cristobalite-type boron arsenate (No. 82)
functional: DFT-HSE06
calculated band gap: 6.96 eV

monoclinic Li$_{3}$ScBr$_{6}$ (lithium scandium bromide) (No. 5)
functional: r2SCAN+rVV10
calculated band gap: 3.57 eV

orthorhombic GaCo$_{6}$Mn$_{5}$ (No. 71)
functional: DFT-r2SCAN
calculated band gap: 0.00 eV

monoclinic Ti$_{8}$EuCa$_{3}$F$_{40}$ (No. 8)
functional: PBE0
calculated band gap: 1.59 eV

Cs16OF15 (R-3m)
functional: DFT-r2SCAN
calculated band gap: 1.91 eV

Ba5PbMo4O18 (C2)
functional: DFT-HSE06
calculated band gap: 4.17 eV

triclinic Ga$_{8}$Cu$_{7}$TlO$_{16}$ (No. 1)
functional: DFT-HSE06
calculated band gap: 2.17 eV

triclinic Mo$_{3}$In$_{17}$MnO$_{36}$ (No. 1)
functional: DFT-HSE06
calculated band gap: 2.97 eV

monoclinic Ga$_{5}$CuSe$_{8}$ (No. 5)
functional: DD-RSH-CAM with spin-orbit coupling
calculated band gap: 1.78 eV

YWN2 (P-1)
functional: DFT-HSE06
calculated band gap: 0.37 eV

monoclinic Zr$_{32}$C$_{4}$O$_{12}$Cl (No. 8), nonmagnetic calculation
functional: DFT-r2SCAN
calculated band gap: 0.00 eV

tetragonal Al$_{4}$C$_{2}$SeS (No. 82), start: r²SCAN
functional: GW (G0W0 from r2SCAN)
calculated band gap: 2.72 eV

cubic Re$_{4}$As$_{5}$S$_{4}$ (No. 216)
functional: DFT-r2SCAN
calculated band gap: 0.00 eV

Y3CoO6 (R-3)
functional: DFT-HSE06
calculated band gap: 4.53 eV

monoclinic InCaF$_{5}$ (No. 15)
functional: DFT-HSE06
calculated band gap: 7.37 eV

Ba2IrO5 (Pnma)
functional: DFT-r2SCAN
calculated band gap: 0.84 eV

LuBiO4 (P2/c)
functional: DFT-HSE06
calculated band gap: 2.01 eV

triclinic Nb$_{12}$FeBi$_{3}$O$_{36}$ (No. 1)
functional: DFT-HSE06
calculated band gap: 3.20 eV

monoclinic PdAg$_{3}$F$_{6}$ (No. 14)
functional: DFT-HSE06
calculated band gap: 1.76 eV

triclinic Ge$_{8}$Se$_{7}$S (No. 2)
functional: r2SCAN+D4
calculated band gap: 1.11 eV

clinopyroxene MgGeO3 (C2/c)
functional: DFT-HSE06
calculated band gap: 4.64 eV
measured: MgGeO3 (Pbca): optical gap = 5.68 eV (polycrystal, 295 K, diffuse reflectance)

tetragonal SiO$_{2}$ (silica) (No. 122)
functional: DFT-HSE06
calculated band gap: 7.71 eV
measured: SiO2 (phase not stated): band gap = 9.0 eV (300 K)

Na3TcN3 (P21/c)
functional: DFT-HSE06
calculated band gap: 2.35 eV

tetragonal GaCd$_{2}$CuTe$_{4}$ (No. 82)
functional: r2SCAN+rVV10
calculated band gap: 0.75 eV

SrSnTeO6 (P312)
functional: DFT-HSE06
calculated band gap: 4.69 eV

monoclinic Au$_{8}$As$_{7}$O$_{32}$P (No. 5)
functional: DFT-HSE06
calculated band gap: 3.67 eV

cubic Zn$_{4}$TeS$_{3}$ (No. 215)
functional: DD-r2SCANH with spin-orbit coupling
calculated band gap: 2.57 eV

rock-salt MnTe (Fm-3m)
functional: DFT-r2SCAN
calculated band gap: 0.60 eV
measured: MnTe (P63/mmc): band gap = 1.3 eV (approximate)

monoclinic TaTi$_{5}$C$_{5}$ (No. 12)
functional: DFT-PBEsol
calculated band gap: 0.00 eV

monoclinic Al$_{2}$ZnSe$_{2}$S$_{2}$ (No. 5)
functional: DFT-HSE06
calculated band gap: 3.55 eV

orthorhombic TiLa$_{2}$O$_{5}$
functional: HSEsol
calculated band gap: 5.20 eV

BaNi2(AsO4)2 (R-3)
functional: r2SCAN+U
calculated band gap: 3.78 eV